tetragonal CsRbNi₂F₆ (cesium rubidium nickel fluoride) (P4/mmm, No. 123) by r2SCAN+U → volume 14.1 Å³/atom
rhombohedral Co₄As₃S₅ (R3, No. 146) by r²SCAN → volume 14.2 Å³/atom
orthorhombic Li-Ca-Bi compound LiCaBi (Pnma, No. 62) by r2SCANh → volume 25.9 Å³/atom
TaNbC (P3m1) by r²SCAN → volume 14.0 Å³/atom
GdTi3Ni3Sn4 (R3m) by r²SCAN → volume 19.6 Å³/atom
orthorhombic FeSb₃O₈ (Amm2, No. 38) by r2SCAN+U → volume 12.2 Å³/atom
AgAlSi2O6 (Fmm2) by r²SCAN → volume 18.6 Å³/atom
monoclinic Cs₃InBr₆ (cesium indium bromide) (P2₁/c, No. 14) by r2SCAN+rVV10 → volume 40.7 Å³/atom
orthorhombic CsEuI₃ (cesium europium iodide) (Pnma, No. 62) by GGA-PBE → volume 50.6 Å³/atom
RaAg2S2 (I4/mmm) by HSEsol → volume 22.6 Å³/atom
orthorhombic BaAl₂TeSe₃ (Aem2, No. 39) by HSEsol → volume 29.7 Å³/atom
monoclinic SnGeTe₂ (Pm, No. 6) by r2SCAN+rVV10 → volume 30.1 Å³/atom
orthorhombic SrMn₂O₄ (strontium manganese oxide) (Ama2, No. 40) by PBE+U → volume 12.3 Å³/atom
monoclinic MnTcF₆ (manganese technetium fluoride) (P2/c, No. 13) by r²SCAN → volume 13.5 Å³/atom
tetragonal tantalum oxytrifluoride (TaOF₃) (I-4, No. 82) by r²SCAN → volume 13.6 Å³/atom
orthorhombic lithium manganese(III) oxide (LiMnO₂) (Imma, No. 74) by r2SCAN+U → volume 8.8 Å³/atom; vs observed: LiMnO2 (Pmmn): volume 9.23 Å³/atom (diffraction)